crystal; symmetry; system; method; remark; result; expt.
monoclinic AlSeI; C2/m, no. 12; -; HSE06+D3; -; "lattice constant a 15.17 Å; lattice constant b 3.906 Å; lattice constant c 7.266 Å; density 3.781 g/cm³; mean distance to the nearest neighbour 2.451 Å; β of the conventional cell 108.1 °"; AlSeI (monoclinic, P21/m): density = 3.3 g/cm³
4H-Ag; P63/mmc; +2% biaxial strain in the (0001) plane; PET-OMAD-S (machine-learned potential); -; lowest optical phonon at the zone centre (negative if imaginary) 63.46 cm⁻¹; -
monoclinic BaAg2SiS3Se; Cm, no. 8; -; DFT (r2SCAN); -; theoretical band gap 1.25 eV; -
LuNi2Si2; I4/mmm; +2% uniaxial strain along [100]; DFT (PBEsol); -; volume 14.2 Å³/atom; -
rhombohedral RbKBaSrI6; R3, no. 146; -; r2SCAN+D4; -; mean electron effective mass 0.36 m_e; -
trigonal Mg2PbS3; P-3m1, no. 164; biaxial ε∥ = +2%, (0001) plane; DFT (PBEsol); -; theoretical smallest direct gap 1.538 eV; -
cubic Ti6AlGaC2; Fm-3m, no. 225; -; PET-OMAD-S (machine-learned potential); -; bulk modulus 148 GPa; -
tetragonal Ca4La4IrRu; I4/mmm, no. 139; biaxial ε∥ = -1%, (001) plane; DFT (r2SCAN); -; lowest optical phonon at the zone centre (negative if imaginary) -43.34 cm⁻¹; -
TaPt3; Pm-3m; on the lattice of TaRu3; DFT (r2SCAN); -; "electron-phonon coupling constant λ 0.868; electrons' mean free path at 300 K 2.091 nm"; -
tetragonal Hg2GeSnBi4; I-4, no. 82; -; PET-OMAD-S (machine-learned potential); without LO-TO splitting; highest zone-center phonon frequency 171 cm-1; -
triclinic CaAlGa3O7; P1, no. 1; -; SevenNet-0 (machine-learned potential); -; bulk modulus 102 GPa; -
rhombohedral CsICl6; R-3m, no. 166; -; DFT-LDA; -; formation energy -0.94 eV/atom; -
tetragonal NbRuRhAl; P4mm, no. 99; -; DFT-LDA; -; "density of states within about 0.2 eV of the Fermi level 0.655 states/eV per atom; mean Fermi velocity 4.047 10⁵ m/s"; -
orthorhombic TiSnGe2O8; Imm2, no. 44; -; DFT (PBEsol); doubtful: two programs disagree under PBEsol; "mean lattice thermal conductivity at 300 K 10.20 W/(m K); mean lattice thermal conductivity at 300 K with a single isotope of each element 10.36 W/(m K)"; -
monoclinic SrCaCoAl; Cm, no. 8; -; DFT (PBEsol); -; volume 28.4 Å³/atom; -
orthorhombic MgRuO4; Pnc2, no. 30; -; PBEsol+DMFT; -; "largest lasting moment of a d shell in the paramagnet 0.588 μB; largest instantaneous moment of a d shell 1.781 μB; mass enhancement of the quasiparticles 1.416"; -
monoclinic In2SSeTe; P21/m, no. 11; at the lattice parameters of Sb2SSeTe; SCAN; -; theoretical band gap 0.51 eV; -
cubic NaSrAlH6; F-43m, no. 216; +3% shear, axes [001] and [110]; DFT (PBEsol); -; "lowest optical phonon at the zone centre (negative if imaginary) 116.8 cm⁻¹; mean electronic relative permittivity 4.137; long-wavelength refractive index (mean over directions) 2.034"; -
monoclinic Cs2Zn2SnTe4; C2/m, no. 12; at the lattice parameters of Cs2Cd2SnTe4; DFT (r2SCAN); -; "mean distance to the nearest neighbour 3.005 Å; mean distance from the Zn site to its 4 nearest neighbours 2.747 Å"; -
Cd5Se3Te2; R3m; -0.75% uniaxial strain along [0001]; DFT (r2SCAN); -; theoretical smallest direct gap 0.620 eV; CdSe0.6Te0.4 (hexagonal, P63mc): band gap = 1.55 eV (film, optical absorption)
tetragonal KLiMg2Bi2; P4mm, no. 99; -; DFT (PBEsol); "doubtful: two programs disagree under PBEsol; without LO-TO splitting"; highest zone-center phonon frequency 265 cm-1; -
tetragonal ordered Mg0.5Zn0.5Hf; P4mm, no. 99; -; MACE-MPA-0 (machine-learned potential); without LO-TO splitting; highest zone-center phonon frequency 201 cm-1; -
orthorhombic Ag8In3Sn; Imm2, no. 44; -; SevenNet-0 (machine-learned potential); -; volume 19.8 Å³/atom; -
Mg5SSe4; I4/mmm; -1.5% biaxial strain in the (001) plane; hybrid DFT (HSE06); -; theoretical band gap 2.78 eV; -
rhombohedral NaSbTe2; R-3m, no. 166; -; DFT (r2SCAN); -; "lattice constant a 4.401 Å; lattice constant c 22.71 Å; density 5.231 g/cm³; mean distance to the nearest neighbour 3.130 Å"; "NaSbTe2 (cubic, Fm-3m): density = 5.24 g/cm³ (calculated from lattice parameters; quenched, metastable)"
monoclinic Te3SeO8; C2, no. 5; under 8 GPa pressure; PET-MAD-S 1.6 (machine-learned potential); -; lowest optical phonon at the zone centre (negative if imaginary) 75.83 cm⁻¹; -
rhombohedral BeMg3S3Se; R3m, no. 160; -; DFT (PBEsol); -; "elastic constant C13 40.54 GPa; elastic constant C33 120.5 GPa; elastic constant C44 12.26 GPa; Poisson's ratio (Hill average) 0.367; longitudinal speed of sound in a polycrystal 5.728 km/s; transverse speed of sound in a polycrystal 2.629 km/s"; -
tetragonal Zr5Li; P4/mmm, no. 123; -; DFT (r2SCAN); -; lowest optical phonon at the zone centre (negative if imaginary) 55.30 cm⁻¹; -
trigonal La3Te2S; P-3m1, no. 164; under 4 GPa pressure; DFT-LDA; -; density of states within about 0.2 eV of the Fermi level 0.604 states/eV per atom; -
FrRb3I4; Cmmm; -; PBEsol+SOC; doubtful: it includes the strain energy of another functional's geometry; formation energy -1.61 eV/atom; -
orthorhombic La2Cu3Ge; Pmm2, no. 25; at the lattice parameters of La2Zn3Ge; DFT (PBEsol); -; theoretical band gap 0.00 eV; -
tetragonal RbBrF; I4/mmm, no. 139; -; MS-PBEl; -; volume 29.5 Å³/atom; -